{"formula": "PaAu2Pb", "sg": "Fm-3m", "xc": "DFT-PBE", "volume [Å³ per atom]": 23}
{"formula": "B1 Cu1 S2", "sg": "#122", "xc": "r2SCAN+rVV10", "volume [Å³ per atom]": 14}
{"formula": "Au1 Pd1 Sn2", "sg": "#164", "xc": "DFT-r2SCAN", "volume [Å³ per atom]": 21}
{"formula": "HoZrSb", "sg": "I4/mmm", "xc": "r2SCAN+rVV10", "volume [Å³ per atom]": 25}
{"formula": "Cu1 K1 Sc2 Te4", "sg": "#63", "xc": "r2SCAN+rVV10", "volume [Å³ per atom]": 28}
{"formula": "Cu1 La1 Si1", "sg": "#194", "xc": "DFT-r2SCAN", "volume [Å³ per atom]": 22, "expt.": "volume 21.41 Å³/atom (diffraction)"}
{"formula": "O8 P2 Sn1 Th1", "sg": "#4", "case": "spin-paired calculation", "xc": "DFT-r2SCAN", "volume [Å³ per atom]": 13}
{"formula": "Hf1 O6 Pb1 Sn1", "sg": "#102", "xc": "HSE06+D3", "volume [Å³ per atom]": 13}